First-principles data

When BaSr₂As₂O₈ in R3̄m is calculated with r2SCAN meta-GGA, the ΔHf is -2.5 eV atom⁻¹. We ran r2SCAN meta-GGA on trirutile-type NiSb₂O₆ and found that its ΔHf is -1.5 eV atom⁻¹. When the (101) surface plane of RuV₂ in I4/mmm is calculated with r2SCAN meta-GGA, the surface formation energy is 3.2 J/m². When Hf₄NaN₅ in I4/m is calculated with r2SCAN meta-GGA, the volume is 12 A^3/atom. We ran the study of adsorption in HSE06 (starting from r2SCAN's structures) on the (111) surface of Hf2N in P42/mnm and found that its HSE06-calculated hydrogen adsorption energy ΔE_H is -1.31 eV. We ran r2SCAN+rVV10 on the (010) surface of monoclinic Ga2S3 in Cc and found that its CBM depth below vacuum (semi-local functional) is 3.88 eV and its semilocal ionization energy is 6.21 eV. We ran r2SCAN+rVV10 on the (001) surface of Y4Se5S in C2/m and found that its surface formation energy is 0.6 J/m². When the (012) surface of Ca3Cu3Ga8 in Immm is calculated with r2SCAN meta-GGA, the E_vac − EF is 3.7 eV. When Sn₃Au₈Sr₃ in Pnnm is calculated with HSE06 hybrid DFT, the calculated bandgap energy is 0.0 eV. We ran r2SCAN+rVV10 on LaCu4Zn2 in I4/mmm and found that its crystallographic density Dx is 8.24 g/cm3, its ΔE vs. competing phases is 21 meV atom⁻¹, its cohesive energy per atom is 3.64 eV atom⁻¹ and its density of states at the Fermi energy is 0.39 per eV per atom. When the (110) surface plane of SnRh₃B in I4/mcm is calculated with r2SCAN meta-GGA, the surface formation energy is 1.7 J/m². When the (010) surface plane of In₂Cs₈O₇ in P2₁/c is calculated with r2SCAN meta-GGA, the ionization potential is 2.5 eV. We ran r2SCAN+rVV10 on a neutral La vacancy in LiLaBi2 in P4/nmm (La-rich) and found that its formation enthalpy is 5.2 eV. When CuPbF₆ in P1̄ is calculated with r2SCAN+rVV10, the elongation of the equilibrium crystal habit is 1.025, the ECS flatness is 1.78, the dominant facet family's share of the equilibrium crystal shape (ECS) area is 35 %, the mean specific surface energy of the Wulff polyhedron is 0.52 J/m², the formation energy at a particle size of 5 nm is -1.960 eV atom⁻¹ and the Wadell sphericity of the Wulff polyhedron is 0.87. When α-quartz GeO₂ in P3₁21 (NM calculation) is calculated with r2SCAN+rVV10, the volume is 13 A^3/atom. Measurements on GeO2 (P3221) find a volume of 13.53 Å³/atom (diffraction). We ran r2SCAN meta-GGA on interstitial P in Ta2V3C4 in C2/m and found that its P-induced change in net cell magnetic moment (one atom added) is 0.00 Bohr magnetons.